Simulation summary

Within r²SCAN, Ti15TcS32 in Cm is found to have a bulk modulus K of 50 GPa.

monoclinic Cu<sub>2</sub>InGaTe<sub>2</sub>Se<sub>2</sub> in C2 was studied in r²SCAN+rVV10, where its bulk modulus K equals 61 GPa.

tetragonal La<sub>3</sub>Co<sub>2</sub>B<sub>2</sub>N<sub>3</sub> in I4/mmm was studied in r²SCAN, where its bulk modulus K equals 161 GPa.

Within r²SCAN, Y2HfO5 in Cmcm is found to have a bulk modulus K of 153 GPa.

Within r²SCAN, orthorhombic ZrReP in Pnma is found to have a bulk modulus K of 229 GPa.

Within r²SCAN, ScMg2Ag in Fm-3m is found to have a bulk modulus K of 59 GPa.

monoclinic Gd<sub>3</sub>(BO<sub>3</sub>)<sub>2</sub>(OH)<sub>3</sub> in Cc was studied in r²SCAN, where its bulk modulus K equals 133 GPa.

cubic TiMoTc<sub>2</sub> in Fm-3m was studied in r²SCAN+rVV10, where its bulk modulus K equals 267 GPa.

La3Pd4 in R-3 was studied in r²SCAN, where its bulk modulus K equals 77 GPa.

Within r²SCAN, tetragonal MgP<sub>2</sub> in P4<sub>3</sub>2<sub>1</sub>2 is found to have a bulk modulus K of 58 GPa.

cubic LuScRh<sub>2</sub> in Fm-3m was studied in r²SCAN, where its bulk modulus K equals 142 GPa.

Within r²SCAN+rVV10, LiGeSbSe3 in P3m1 is found to have a bulk modulus K of 45 GPa.

RbHoP2O7 in P21/c was studied in r²SCAN+rVV10, where its bulk modulus K equals 40 GPa.

Within r²SCAN+rVV10, SrIrBe in P4/nmm is found to have a bulk modulus K of 34 GPa.

orthorhombic YTh<sub>5</sub> in Cmmm was studied in r²SCAN, where its bulk modulus K equals 52 GPa.

orthorhombic Sr<sub>2</sub>Ge<sub>2</sub>Bi in Cmmm was studied in r²SCAN, where its bulk modulus K equals 44 GPa.

Within r²SCAN, monoclinic Er<sub>2</sub>Ni<sub>5</sub>B<sub>4</sub> in C2/m is found to have a bulk modulus K of 172 GPa.

orthorhombic K<sub>2</sub>ZnTe<sub>2</sub> in Ibam was studied in r²SCAN+rVV10, where its bulk modulus K equals 21 GPa.

orthorhombic DyCoSn in Pnma was studied in r²SCAN+rVV10, where its bulk modulus K equals 81 GPa.

monoclinic Y<sub>5</sub>Pt<sub>2</sub>O<sub>12</sub> in C2/m was studied in r²SCAN, where its bulk modulus K equals 161 GPa.

triclinic Zn<sub>3</sub>In<sub>2</sub>O<sub>6</sub> in P1 was studied in r²SCAN, where its bulk modulus K equals 148 GPa.

trigonal Ca<sub>3</sub>Al<sub>3</sub>SbSi<sub>2</sub>O<sub>14</sub> in P321 was studied in r²SCAN, where its bulk modulus K equals 118 GPa.

Within r²SCAN, tetragonal Ca<sub>5</sub>Ni<sub>3</sub> in I4/mcm is found to have a bulk modulus K of 38 GPa.

Within r²SCAN+rVV10, rhombohedral Os<sub>3</sub>Te<sub>8</sub> in R-3 is found to have a bulk modulus K of 81 GPa.

Within GGA-PBEsol, rhombohedral TiV<sub>7</sub> in R-3m is found to have a bulk modulus K of 181 GPa.

Within r²SCAN, C54 titanium disilicide in Fddd is found to have a bulk modulus K of 149 GPa. Experiment gives it a bulk modulus of 148.9 GPa (single crystal, Hill average of Nakamura's measured elastic constants).

Within LDA, InZr6N4 in Cmcm is found to have a bulk modulus K of 200 GPa.

tetragonal La<sub>11</sub>Au<sub>12</sub>GaBi<sub>16</sub> in P-4 was studied in GGA-PBEsol, where its bulk modulus K equals 72 GPa.

orthorhombic BaNi<sub>5</sub>Ge<sub>3</sub> in Cmcm was studied in r²SCAN, where its bulk modulus K equals 122 GPa.

monoclinic GdBrF<sub>2</sub> in P2<sub>1</sub>/m was studied in r²SCAN, where its bulk modulus K equals 59 GPa.

Within r²SCAN+rVV10, orthorhombic Ho<sub>3</sub>AsS<sub>2</sub> in Immm is found to have a bulk modulus K of 101 GPa.

Within r²SCAN+rVV10, Ti3N2 in Immm is found to have a bulk modulus K of 219 GPa.